Computed values

HSE06 hybrid DFT gives chalcopyrite BeSiN2 (space group #122) (remark: doubtful) a hole mass (harmonic mean over directions) of 0.658 m_e.

TASK gives V_{Sb}[0] (4-fold site) in tetragonal rubidium magnesium antimonide RbMg4Sb3 (space group #123) (32-atom supercell) (remark: doubtful) a net spin moment of the cell of 0.992 μB.

r2SCAN meta-GGA predicts that the monoclinic intermetallic Pd3Au8 (100) surface (space group #12) (8.6 Å slab) has a mean distance to the nearest neighbour of 2.789 Å, a distance between the film's outermost nuclei of 7.839 Å and a shortest distance between two atoms of 2.742 Å.

AM05 predicts that rhombohedral barium strontium iridium sulfide Ba2Sr2IrS6 (space group #155) has an energy of mixing from Ba4IrS6 and Sr4IrS6 in the R-3c structure of 16.67 meV/atom.

r2SCAN meta-GGA predicts that the hexagonal intermetallic CaBi (10-10) surface (space group #194) (8.4 Å slab) has a calculated band gap of 0.00 eV.

r²SCAN+rVV10 predicts that V_{H}[0] in a sheet of YHBrI (36-atom supercell) (remark: doubtful: differences from other cells or methods may come from unequal k-meshes, smearings or other settings) has a largest spin moment on one atom of 0.082 μB.

HSE06 hybrid DFT predicts that a neutral In vacancy (site 2 of 3) in In6GaP7 (space group P1) (28-atom cell) has a calculated widest gap near the Fermi level of 0.415 eV, a calculated gap between filled and empty levels of 0.185 eV and a largest spin moment on one atom of 0.485 μB.

DFT (PBEsol) predicts that the monoclinic cobalt germanide CoGe2 (100) surface (space group #12) (10.8 Å slab) has a work function of 4.74 eV.

r²SCAN+SOC predicts that a neutral Hf vacancy (next to 6 Hf, 1 Sc and 5 Zr) in Sc3Hf4Zr4 (space group P-1) (44-atom cell, from the pure elements) (remark: doubtful: it includes the strain energy of another functional's geometry) has a formation energy of 2.31 eV.

When ZrW2O8 (P213) is measured, the band gap is 4.0 eV. HSE06 hybrid DFT gives orthorhombic zirconium tungsten oxide ZrW2O8 (space group #31) a calculated widest gap near the Fermi level of 5.019 eV and a calculated gap between filled and empty levels of 5.019 eV.

r²SCAN+D3(BJ) gives a nanosheet of trigonal lithium hafnium bromide Li2HfBr6 (space group #162) (1-layer) an ionization potential of 7.60 eV.

r2SCAN meta-GGA gives the tetragonal intermetallic CoGa2 (100) surface (space group #139) (4.0 Å slab) a surface energy of 1.33 J/m².

DFT (PBEsol) gives Zr substituting for Sc in Sc2RuNi (space group Fm-3m) (1 in 16) a density of states within about 0.4 eV of the Fermi level of 0.469 states/eV per atom.

r2SCAN meta-GGA gives W_{Cu} in delafossite CuAlO2 (space group #166) (site fraction 1/16) a calculated widest gap near the Fermi level of 0.502 eV and a calculated gap between filled and empty levels of 0.296 eV.

r2SCAN meta-GGA gives rhombohedral barium titanium hydride BaTiH4 (space group #166) a formation energy of -0.27 eV per atom.

r²SCAN+D3(BJ)-ATM gives the (010) surface of Mg2CdTe3 (space group Cc) (6.8 Å film) an ionization potential of 5.87 eV.

r2SCAN meta-GGA gives the (001) surface of PdAu2In6 (space group Immm) (6.9 Å film) a density of states within about 0.2 eV of the Fermi level of 0.460 states/eV per atom.

HSE06 hybrid DFT gives Ta_{Ti}[0] (site 3 of 3) in trigonal Ti3Ta4SiC4 (space group #156) (48-atom supercell) a density of states within about 0.4 eV of the Fermi level of 0.391 states/eV per atom.

DFT-LDA gives the (110) surface of Hf2MnIn (space group P4/mmm) (6.6 Å film) (remark: doubtful: it includes the strain energy of another functional's geometry) a surface energy of 2.11 J/m².

r²SCAN+SOC predicts that Pt_{Mg}[0] (site 2 of 3) in orthorhombic intermetallic Mg5Pt6Al (space group #71) (24-atom supercell) has a density of states within about 0.4 eV of the Fermi level of 0.247 states/eV per atom.

DFT (PBEsol) predicts that F_{i}[0] in tetragonal hafnium zirconium titanium oxide Hf2ZrTiO8 (space group #111) (24-atom supercell) has a net spin moment of the cell of 0.994 μB and a largest spin moment on one atom of 0.102 μB.

DFT-LDA gives a nanosheet of rhombohedral Li2SeI6 (space group #148) (1-layer) an ionization potential of 6.49 eV.

DFT (PBEsol) gives monoclinic CdZnGe2O6 (space group #15) a lowest optical phonon at the zone centre (negative if imaginary) of 63.41 cm⁻¹, a mean electronic relative permittivity of 3.824 and a long-wavelength refractive index (mean over directions) of 1.956.

PET-MAD-S 1.6 (machine-learned potential) gives triclinic intermetallic Ti5Mo (space group #2) a volume of 16.9 Å³ per atom.

HSE06 hybrid DFT predicts that V_{Ba}[0] (site 1 of 2) in trigonal barium scandium titanium oxide Ba3ScTi2O9 (space group #164) (30-atom supercell) (remark: doubtful) has a spin polarisation near the Fermi level of 71.55 % and a net spin moment of the cell of 2 μB.

r²SCAN+rVV10 predicts that a neutral C interstitial in Ti3Cu (space group Pm-3n) (32-atom cell, Ti-rich) (remark: doubtful: it includes the strain energy of another functional's geometry) has a formation energy of 0.17 eV.

MACE-MPA-0 (machine-learned potential) predicts that PdCu2Sn4 (space group R-3m) has a bulk modulus of 68 GPa.

AM05 gives the tetragonal strontium lanthanum nickel oxide SrLaNiO4 (100) surface (space group #107) (9.5 Å slab) (remark: doubtful) a work function of 3.50 eV.

HSE06 hybrid DFT predicts that monoclinic magnesium cadmium mercury telluride Mg3Cd2HgTe6 (space group #8) has a formation energy of -0.75 eV per atom.

HSE06 hybrid DFT predicts that monoclinic intermetallic Ir13AuRh2 (space group #8) (pair in the close arrangement) (remark: doubtful: it includes the strain energy of another functional's geometry) has an interaction energy of the pair (negative for attraction) of -0.110 eV.

r2SCAN meta-GGA predicts that the hexagonal intermetallic MoRu7 (11-20) surface (space group #187) (4.1 Å slab) has a work function of 4.32 eV.

DFT (PBEsol) predicts that monoclinic intermetallic Cr3W2 (space group #12) has a calculated band gap of 0.00 eV.